Calculations on Sr on the Bi site (Sr_Bi) (site 2 of 2) in rhombohedral BaBiO3 (1 out of 8) with r2SCAN+SOC yield a substitution energy E_sub of -3.81 eV.

With DFT (r2SCAN), we obtain for a neutral Zn-site vacancy (V_Zn) in MgZnO2 (P3m1, no. 156) (periodic cell with 36 atoms) a calculated widest gap in the density of states around E_F of 2.425 eV and a calculated gap between the highest occupied and lowest unoccupied levels of 0.000 eV. Experiment gives MgZnO2 (alloy, P63mc) a band gap of 4.5 eV (film).

With hybrid DFT (HSE06), we obtain for a neutral O interstitial (O_i) in SnSi5C6 (Pmm2, no. 25) (vs. pure elements, 48 atoms/cell) an E_form of 0.22 eV.

With DFT (PBEsol), we obtain for a neutral Mn-on-Ge antisite in La2Mn2CGe2 (C2/m) (28-atom cell) (remark: doubtful) a DOS near E_F (about ±0.4 eV) of 0.799 states/eV per atom, a spin polarisation in the vicinity of the Fermi level of -0.34 %, a net spin magnetic moment per cell of 0.714 μ_B and a largest atomic spin magnetic moment of 1.471 μ_B.

Calculations on Ge3NO4F3 (R3, no. 146) with HSEsol yield a reflectance (589 nm) of 8.965 %, a n at 589 nm of 1.855, an extinction coefficient at 589 nm of 0.000, a n at 193 nm of 1.964 and an extinction coefficient at 193 nm of 0.759.

Calculations on Ta8Cr (I4/mmm, no. 139) with DFT (PBEsol) yield an incompressibility of 211 GPa.

Calculations on Pt2Au3Ag2 (C2/m) with DFT (PBEsol) yield an average volume per atom of 16.3 Å3/atom.

With hybrid DFT (HSE06), we obtain for Pb substituting for Ga in a sheet of InGaSSe (1 in 9) (remark: doubtful) an ionization energy of 5.65 eV.

With MACE-MPA-0 (machine-learned potential), we obtain for Zr2TiPt2Ni (P21/m) an isotropic shear modulus μ (Hill approximation) of 39.55 GPa, a Hill Young's modulus E_H of 108.6 GPa, a largest normal-mode wavenumber at the simulation cell's Brillouin-zone center of 210.8 cm^-1, a polycrystalline Poisson's ratio ν (Hill average) of 0.373, a longitudinal acoustic velocity (polycrystalline average) of 4.277 km s⁻¹ and a polycrystalline shear wave velocity of 1.925 km s⁻¹.

Calculations on SrPdSi3 (I4mm) with DFT (PBEsol) yield an incompressibility of 97 GPa.

With N12, we obtain for the (110) surface of Ir8Ni (I4/mmm, no. 139) (11.4 Å thick film) a DOS near E_F (about ±0.2 eV) of 1.308 states/eV per atom.

Calculations on Nb2VC2 (P4/mbm, no. 127) with DFT (r2SCAN) yield a formation enthalpy of -0.42 eV per atom.

Calculations on the (100) surface of Ti2Si (I4/mcm, no. 140) (9.1 Å thick film) with DFT (r2SCAN) yield a WF of 2.90 eV.

Calculations on Sn substituting for Bi in IrBiSe (P213) (1 in 8) with DFT (r2SCAN) yield a unit-cell parameter a of 6.331 angstrom, an average distance from the dopant site to its 4 nearest neighbors of 2.680 angstrom and a volumetric strain based on volume per atom of -0.638 %.

Calculations on TaPd2 (I4/mmm, no. 139) with optB88-vdW (remark: without LO-TO splitting) yield an ω_max(Γ) of 215 cm^-1.

With GW (G0W0@r2SCAN), we obtain for the (11-20) surface of SrAlSiH (P3m1) (4.2 Å film) a calculated minimum direct band gap of 2.374 eV.